First-principles data

- MgSiAs2O8 (Amm2), -1% uniaxial strain along [010]: mBJ conduction-band effective mass 0.51 m₀
- gallium monosulfide (R-3m): r2SCAN+D4 elastic constant C33 41.86 GPa, elastic constant C44 12.84 GPa, isotropic Poisson ratio (VRH) 0.248
- B33 ZrNi (Cmcm), -2.4% biaxial strain in the (001) plane: r2SCAN meta-GGA mean atomic volume 16.2 Å^3/atom; vs experimental value: unstrained ZrNi (Cmcm): volume 16.65 Å³/atom (diffraction)
- MnP-type platinum monogermanide, +0.8% biaxial strain in the (001) plane: MACE-MPA-0 (machine-learned potential) mean atomic volume 16.9 Å^3/atom; vs experimental value: unstrained PtGe (Pnma): volume 16.14 Å³/atom (diffraction)
- KLaSn2O6 (P4/mmm), +1.6% biaxial strain in the (001) plane: r2SCAN meta-GGA E_strain 6.405 meV per atom, mean in-plane stress σ∥ (positive = tensile) 4.980 GPa
- GaAl2 (P-3m1), +1.2% biaxial strain in the (0001) plane: GGA-PBEsol frequency of the lowest Γ-point optical mode (negative values denote imaginary frequencies) 74.17 1/cm
- ordered W0.5Mo0.5SbI (P-6m2): DFT-LDA density of states within about 0.2 eV of the Fermi energy 1.056 states/eV per atom
- ordered Sc0.75Al0.25N (C2/m): GGA-PBEsol (remark: without LO-TO splitting) maximum zone-center phonon frequency (no LO-TO splitting) 666 1/cm
- Ta2MoLi (Fm-3m): GGA-PBE D(EF) 0.834 states/eV per atom
- B4N3As (P-6m2), on the lattice of B4N3P: PBE+D3(BJ) (remark: without LO-TO splitting) maximum zone-center phonon frequency (no LO-TO splitting) 1714 1/cm
- TiWCo6 (P-6m2): GGA-PBE mass density 10.54 g cm⁻³, mean NN distance 2.476 angstrom, a 5.093 angstrom, unit-cell parameter c 4.103 angstrom, Ti-site bond length averaged over the 12 nearest neighbours 2.553 angstrom
- Li2PtIn (F-43m): GGA-PBE mean atomic volume 16.3 Å^3/atom
- CeRhIn5 (P4/mmm), -3.6% biaxial strain in the (001) plane: GGA-PBEsol density of states within about 0.2 eV of the Fermi energy 0.986 states/eV per atom, spin polarization near the Fermi level 44.63 %, largest local spin magnetic moment μ_spin 0.608 μ_B; vs experimental value: unstrained CeRhIn5 (P4/mmm): ordered moment 0.75 μB (for Ce)
- VMnNiSi (F-43m), at 16 GPa: LDA (VWN) total magnetic moment per atom 0.00 μB per atom
- FeVO3 (R3c), +1.5% biaxial strain in the (0001) plane: SevenNet-l3i5 (machine-learned potential) mean atomic volume 10.6 Å^3/atom
- ordered Hf0.25Zr0.25Ti0.5O2 (Imm2), -0.8% biaxial strain in the (001) plane: GGA-PBEsol a 6.613 angstrom, b-axis lattice constant 6.626 angstrom, unit-cell parameter c 6.205 angstrom, mass density 6.028 g cm⁻³, mean NN distance 1.961 angstrom, min. Hf–1NN distance 2.038 angstrom
- ordered Hf0.25Ti0.75O2 (Cm), -3.6% biaxial strain in the (001) plane, other dimensions held: WC theoretical minimum direct band gap 3.156 eV
- Cd2BeS2Se (Imm2): GGA-PBEsol incompressibility 66 GPa
- TaTi3Si4 (Pmmm), -1.6% uniaxial strain along [100]: DFT-LDA mean atomic volume 14.1 Å^3/atom
- V6BC3 (Amm2): PET-OMAD-S (machine-learned potential) formation energy -0.60 eV per atom
- GaAl2Sb3 (Imm2), +1.5% uniaxial strain along [010]: GGA-PBEsol reciprocal of the direction-averaged inverse hole effective mass 0.124 m₀, E_strain 1.523 meV per atom, uniaxial stress σ (positive in tension) 1.133 GPa
- KGaSSe, atomically thin sheet: GGA-PBE (remark: doubtful) work function Φ 5.79 eV
- Pt6PbSi2 (P-6): r2SCAN meta-GGA formation energy -0.43 eV per atom
- KLiTe (P4/nmm), +1% biaxial strain in the (001) plane: GGA-PBE a 4.892 angstrom, unit-cell parameter c 7.694 angstrom, mass density 3.132 g cm⁻³, mean NN distance 3.102 angstrom, min. K–1NN distance 3.545 angstrom, longest K–X distance (X = first-shell neighbor) 3.614 angstrom; vs experimental value: unstrained KLiTe (P4/nmm): a = 4.839 Å (Guinier X-ray powder diffraction)
- V3Nb3Si2 (R32): r2SCAN meta-GGA (remark: doubtful: it includes the strain energy of another functional's geometry) formation energy -0.38 eV per atom
- Pd2Ni5 (Immm): MACE-MPA-0 (machine-learned potential) (remark: without LO-TO splitting) maximum zone-center phonon frequency (no LO-TO splitting) 235 1/cm
- Ni2HgSn (P-3m1): GGA-PBE (remark: doubtful: it includes the strain energy of another functional's geometry) total-energy difference E − E(ordered P-6m2) 24.42 meV per atom
- rubidium trifluorocadmate (Pm-3m), -1.5% biaxial strain in the (110) plane: r2SCAN meta-GGA conduction-band effective mass 0.44 m₀
- Ag6Cr2GeF18 (P321): PBE+U total magnetic moment per atom 0.15 μB per atom
- Ca4AsI5 (I4/mmm): vdW-DF-C09 reciprocal of the direction-averaged inverse hole effective mass 0.685 m₀
- ordered In1.5Al0.5O3 (R3), +1.6% biaxial strain in the (0001) plane: GGA-PBE E_strain 6.246 meV per atom, mean in-plane stress σ∥ (positive = tensile) 5.394 GPa
- W2CrAlN2 (P4mm), -1% biaxial strain in the (001) plane: GGA-PBEsol a 2.861 angstrom, unit-cell parameter c 8.143 angstrom, mass density 11.83 g cm⁻³, mean NN distance 2.157 angstrom, min. W–1NN distance 2.051 angstrom, longest W–X distance (X = first-shell neighbor) 2.218 angstrom